Simulation summary

[r2SCAN] ordered ZnSe0.5Te0.5 (P3m1): formation energy from the elements = -0.7 eV atom⁻¹
[r2SCAN] Pt1 Se1 (R3m) (remark: without LO-TO splitting): highest phonon wavenumber at q = 0 (without LO–TO splitting) = 236 1/cm
[r2SCAN] ZrMoN (P31m): room-temperature resistivity = 43 μΩ·cm
[r2SCAN] H3 Li3 P2 (Pm): volume = 15 Å^3/atom
[SOGGA] Ca1 In1 Pb1 Sc1 (F-43m): formation energy from the elements = -0.4 eV atom⁻¹
[r²SCAN+SOC] Ge1 Si1 Ta1 (Cmmm): electronic density of states near the Fermi level (within about 0.2 eV) = 0.259 states/eV per atom
[PBEsol] TiVW2 (F-43m): theoretical energy gap = 0.0 eV
[HSEsol] Cu3In (Pm-3m): volume = 14 Å^3/atom
[CAM-B3LYP] Ba2CuAuO4 (C2/m): volume = 18 Å^3/atom
[PBEsol] Br6 K2 Lu1 Rb1 (R3): lowest zone-center optical phonon frequency (negative if imaginary) = 36.57 1/cm, ⟨ε∞⟩ = 2.762, polarization-averaged long-wavelength refractive index = 1.662, ne − no = -0.002
[PBEsol] Al2 As6 Ga5 P1 (R3m): bulk modulus = 72 GPa
[PBEsol+SOC] Mn3 Mo1 Ru2 (P4/mmm) (remark: doubtful): magnetic moment = 1.2 μB/atom
[r²SCAN+SOC] Ti1 W3 (Fm-3m), on the lattice of W3Mo (remark: doubtful): electronic density of states near the Fermi level (within about 0.2 eV) = 0.798 states/eV per atom
[SevenNet-l3i5 (machine-learned potential)] Gd1 Ge2 In1 Pt1 (I-4m2): Hill shear modulus = 6.72 GPa, Young's modulus (Voigt–Reuss–Hill average) = 19.66 GPa, C11 = 97.93 GPa, C12 = 88.06 GPa, C13 = 79.63 GPa, C33 = 105.6 GPa
[PBEsol] Ge1 S1 Sc2 (P63/mmc): volume = 19 Å^3/atom
[HSE06] Al1 Lu1 O8 Ta2 (Imm2): electron band mass = 0.88 mₑ
[PBEsol] lead zirconate (Imma): θD from elastic constants = 408.2 K
[PBEsol] Hf1 Mo1 Nb4 (Amm2): volume = 18 Å^3/atom
[HISS+SOC] Cu5 Ir1 Ti2 (C222): electronic density of states near the Fermi level (within about 0.2 eV) = 0.208 states/eV per atom
[SevenNet-l3i5 (machine-learned potential)] V2Al3 (C2/m) (remark: doubtful: it relaxed to a cell whose proportions differ from the given one's by over 8%): formation energy from the elements = -0.3 eV atom⁻¹
[r2SCAN] Mn1 Ni1 Ta1 Ti1 (F-43m), -1% biaxial strain in the (001) plane (remark: without LO-TO splitting): highest phonon wavenumber at q = 0 (without LO–TO splitting) = 271 1/cm
[PBEsol] As2 Na2 Th1 (P-3m1), -1.2% biaxial strain in the (11-20) plane: volume = 25 Å^3/atom
[LDA] Al1 Cu2 In1 Se4 (I-42m): formation energy from the elements = -0.5 eV atom⁻¹
[MACE-MPA-0 (machine-learned potential)] Co2 Ni1 P6 Si3 (C2): formation energy from the elements = -0.3 eV atom⁻¹
[PBEsol] Al1 Ba1 Pd2 (Pmmn) (remark: without LO-TO splitting): highest phonon wavenumber at q = 0 (without LO–TO splitting) = 317 1/cm
[SevenNet-0 (machine-learned potential)] C1 Ge7 (Cm) (remark: doubtful: it relaxed to a cell whose proportions differ from the given one's by over 8%): Hill shear modulus = 19.67 GPa, Young's modulus (Voigt–Reuss–Hill average) = 53.02 GPa, Poisson's ratio (Hill) = 0.347, estimated Vickers hardness (empirical correlation) = 2.971 GPa, longitudinal wave speed cL in a polycrystal = 3.925 km/s, vt (polycrystal) = 1.897 km/s
[PBEsol] C2 La1 Ta1 (R-3m): direction-averaged ρλ = 27.21 10⁻¹⁶ Ω m², in-plane ρλ product = 30.65 10⁻¹⁶ Ω m², c-axis resistivity scaling figure of merit (ρ0λ) = 22.22 10⁻¹⁶ Ω m², Poisson's ratio (Hill) = 0.240, longitudinal wave speed cL in a polycrystal = 5.936 km/s, vt (polycrystal) = 3.472 km/s
[r2SCAN] TaMo2Ga (P4/mmm): formation energy from the elements = -0.1 eV atom⁻¹
[SOGGA11-X] TeO3 (R-3c), -3% biaxial strain in the (0001) plane: volume = 11 Å^3/atom [expt.: unstrained TeO3 (R-3c): volume 11.35 Å³/atom (diffraction)]
[PBEsol] CuMgBi (C2/m): mean distance d_avg of the 10 nearest atoms from the Cu site = 2.924 angstrom
[r2SCAN] θ-tantalum nitride (P-6m2), -0.75% biaxial strain in the (10-10) plane: electronic density of states near the Fermi level (within about 0.2 eV) = 0.026 states/eV per atom, E(ε) − E(0) = 3.144 meV/atom, mean biaxial stress (tension positive) = -6.356 GPa
[r2SCAN] half-Heusler MgCuSn: room-temperature resistivity = 6 μΩ·cm